First-principles data

Formula; Space group; experimental value; Method; Result
Ba2SrTi3O9; Cmmm, no. 65; -; revPBE; electron effective mass 0.58 m_e
PbCaH4; Pmn21; -; PET-OMat-S (machine-learned potential); bulk modulus 36 GPa
BaCaSn2O6; Fm-3m; -; rigid-ion Morse (force field); lowest optical phonon at the zone centre (negative if imaginary) -127.2 cm⁻¹
Li2O; Fm-3m; a = 4.614 Å (diffraction), density = 2 g/cm³ (293 K); GGA-PBEsol; "lattice constant a 4.586 Å; density 2.058 g/cm³; mean distance to the nearest neighbour 1.986 Å; shortest distance from O to its first shell of neighbours 1.986 Å; longest distance from O to its first shell of neighbours 1.986 Å"